DFT results

crystal  symmetry  system  theory  remark  result  observed
SrPd4Si4  -  (100) film, about 8 Å thick (on the ordered crystal's own axes), with Cu for the outermost Pd  r2SCAN meta-GGA  -  average DOS within approximately ±0.2 eV of the Fermi level 0.277 states/eV per atom  -
TiTaNbRu3  P4mm  (110)-oriented surface, 6.5 Å film  DFT (PBEsol)  -  surface energy σ 2.6 J/m^2  -
BaCaCdSb2  Cmc21  Ag substituting for Cd, 1 in 6  r2SCAN meta-GGA  -  calculated widest band gap in the vicinity of the Fermi level 0.590 eV; calculated energy separation between the highest filled and lowest empty states 0.000 eV  -
Au2Ag7  P-62m  (10-10)-oriented surface, 20.6 Å film  r2SCAN meta-GGA  -  mean nearest-neighbour distance 2.802 Å; vertical distance between the film's topmost and bottommost nuclei 18.61 Å; minimum nearest-neighbour distance 2.759 Å  -
FrK2As  Fm-3m  (110) surface, 8.8 Å film  HISS  -  ionization potential 2.6 eV  -
Ga2Al5P5As2  Cm  neutral vacancy on the Al sublattice (site 5 of 5), 28-atom cell  DFT (PBEsol)  -  average outward breathing displacement of the defect's nearest neighbours -0.168 Å; maximum host-atom displacement Δr_max 0.359 Å  -
AuAg5Zn6  C2/m  -  r2SCAN meta-GGA  -  lattice constant a 14.12 Å; unit-cell parameter b 6.156 Å; lattice parameter c 4.473 Å; mass per unit volume 10.06 g cm⁻³; mean nearest-neighbour distance 2.701 Å; ∠(a, c) of the conventional cell 106.6 °  -
In6AlP7  C2  Si at the In position (site 3 of 3), 1 in 12  r2SCAN meta-GGA  -  substitutional energy 1.6 eV  -
NaAlSe2  C2/m  -  TM  doubtful  harmonic average of the effective mass of holes over crystal directions 1.659 m_e  -
sillimanite (Al2SiO5)  Pnma  S at the O position (next to 1 Si), 1 in 20  HSE06 hybrid DFT  -  calculated widest band gap in the vicinity of the Fermi level 5.781 eV; calculated energy separation between the highest filled and lowest empty states 5.781 eV  undoped Al2SiO5 (Pnma): band gap 9.1 eV (single crystal, XPS valence edge plus core-level electron energy loss onset)
NiPtAgCuAl4  Pmm2  -  vdW-DF3-opt2  -  average DOS within approximately ±0.4 eV of the Fermi level 0.309 states/eV per atom  -
BaAuIn2Si  I4mm  neutral vacancy on the Ba sublattice, 25-atom cell, from the pure elements  DFT (PBEsol)  doubtful  defect formation enthalpy ΔHf 3.5 eV  -